SevenNet-l3i5+D3(BJ) (machine-learned potential) gives CdI2-type SnSe2 a formation energy of -0.4 eV/atom. In the lab, it shows a formation enthalpy of -124.7 kJ/mol, or -0.4308 eV/atom (298 K).
PET-OMat-S (machine-learned potential) gives A15 Nb3Bi a formation energy of 0.1 eV/atom.
r2SCAN+rVV10 predicts that zinc-blende InSb (remark: doubtful: it includes the strain energy of another functional's geometry) has a formation energy of -0.2 eV/atom. As measured, it has a formation enthalpy of -30.5 kJ/mol (cubic, 298 K).
LDA predicts that β-Si3N4 (P63/m) (remark: doubtful: it includes the strain energy of another functional's geometry) has a formation energy of -1.6 eV/atom. Measurements on Si3N4 (P63/m) find a formation enthalpy of -828 kJ/mol, or -1.226 eV/atom (powder, 298.15 K, fluorine combustion calorimetry).